First-principles data

| Formula | Symmetry | System | Theory | Remark | Result | lab value |
|---|---|---|---|---|---|---|
| BaPbHfSnO₆ | P4/mmm, No. 123 | superlattice, 2/2 stacking | vdW-DF-cx | doubtful: it includes the strain energy of another functional's geometry | formation energy -2.56 eV per atom | - |
| Ga₄P₂AsSb | I4̄, No. 82 | - | PBEsol | - | volume 22.6 Å³ per atom | - |
| Pt₃Sn₂TeS | R3m, No. 160 | - | PBE | - | formation energy -0.28 eV per atom | - |
| ZrNbN2 | P-6m2 | - | r2SCAN | - | density of states within about 0.4 eV of the Fermi level 0.381 states/eV per atom | - |
| HfTiCN | P3m1, No. 156 | - | PBE | - | formation energy -1.11 eV per atom | - |
| GaS | - | sheet | r2SCAN+D3(BJ) | - | ionization potential 6.60 eV | - |
| HfZrCN | P3m1, No. 156 | superlattice, 3/3 stacking | MACE-MPA-0 (machine-learned potential) | - | formation energy -1.26 eV per atom | - |
| manganese monoarsenide | P6₃/mmc, No. 194 | - | r2SCAN | - | net magnetic moment 1.54 μB per atom | saturation moment per atom 1.725 μB (hexagonal NiAs-type, 4.2 K) |
| ordered Ga₀.₅Al₀.₅Sb | P3m1, No. 156 | - | PBEsol | - | volume 28.9 Å³ per atom | - |
| CdSe | Fm-3m | - | PBEsol | - | theoretical band gap 0.00 eV | CdSe (hexagonal, P63mc): band gap 1.74 eV |
| TiCo2Al | P4/mmm | - | PBE | - | net magnetic moment 0.26 μB per atom | TiCo2Al (Fm-3m): saturation moment per atom 0.185 μB |
| NbSeTe | - | sheet, two layers, turned 180°, Se over Te | PBE+D3(BJ) | doubtful | work function 5.00 eV | - |
| Zn4P2IBr | P3m1 | 1 + 1 superlattice | PBE+D3(BJ) | - | density 4.534 g/cm³; mean distance to the nearest neighbour 2.386 Å; lattice constant a 4.012 Å; lattice constant c 13.93 Å; mean distance from I to its 3 nearest neighbours 2.772 Å; mean distance from Br to its 3 nearest neighbours 2.653 Å | - |
| Cd₃SSeTe | Cm, No. 8 | - | Stillinger-Weber (force field) | - | shear modulus (Hill average) 28.69 GPa; Young's modulus (Hill average) 72.51 GPa; highest zone-centre vibration of the computed cell 354.0 cm⁻¹ | - |
| ordered Hf₀.₅Ti₀.₅N | P6̄m2, No. 187 | - | RPBE | - | theoretical band gap 0.00 eV | - |
| zinc aluminum sulfide | - | 2D form, untwisted bilayer, S over a subsurface S site of the other layer | PBE+D3(BJ) | - | density of states within about 0.2 eV of the Fermi level 0.114 states/eV per atom; binding energy of the two layers 0.698 J/m² | - |
| BiSbSe₂Te | - | 2D form, bilayer, parallel stacking, Se over Se | LDA | - | electron affinity 4.84 eV | - |
| WSSe | - | 2D form | PBE+D3(BJ) | - | formation energy -0.65 eV per atom | - |
| BiInSeTe₂ | - | 2D form | SCAN | doubtful: it includes the strain energy of another functional's geometry | formation energy -0.27 eV per atom | - |
| SnMgSiGeN₄ | Cm, No. 8 | superlattice, 1/1 stacking | PET-OMAD-S (machine-learned potential) | - | formation energy -0.51 eV per atom | - |
| InSe | - | sheet, two layers, turned 180°, Se over In | PBE+D3 | - | ionization potential 5.65 eV | - |
| Ag₂YInTe₄ | P222₁, No. 17 | superlattice, 2/2 stacking | LDA | - | formation energy -0.43 eV per atom | - |
| matlockite-type BaFBr | P4/nmm | - | GLLB-SC | - | mean electron effective mass 0.51 electron masses | - |
| CdMg3S4 | Cm | - | r2SCAN | - | mean electron effective mass 0.26 electron masses | - |
| AgPt | Pmmn, No. 59 | superlattice, 4/4 stacking | PBE | - | volume 16.5 Å³ per atom | - |
| MgZnSn2O6 | Pm | 2 + 2 superlattice | PBEsol | - | mean distance from Zn to its 5 nearest neighbours 2.052 Å; mean distance from Mg to its 5 nearest neighbours 2.035 Å | - |
| molybdenum(IV) telluride | - | 2D form, bilayer, 180° twist, Te on top of Mo | HSE06@PBE | - | ionization potential 4.92 eV | - |
| ordered Zn₀.₅Cd₀.₅Te | P3m1, No. 156 | superlattice, 3/3 stacking | GLLB-SC | - | hole mass (harmonic mean over directions) 0.253 m_e | - |
| SnPtSe4 | C2/m | - | PBEsol | doubtful: it includes the strain energy of another functional's geometry | formation energy -0.38 eV per atom | - |
| tungsten(IV) telluride | - | 2D form, bilayer, 180° twist, Te on top of W | HSE06 | - | ionization potential 4.96 eV | - |
| Hf2AlAsTe2 | P-4m2 | - | PET-OMat-S (machine-learned potential) | - | bulk modulus 48 GPa | - |
| AuNiPdIn | P3m1 | - | WC | doubtful | density of states within about 0.4 eV of the Fermi level 0.871 states/eV per atom | - |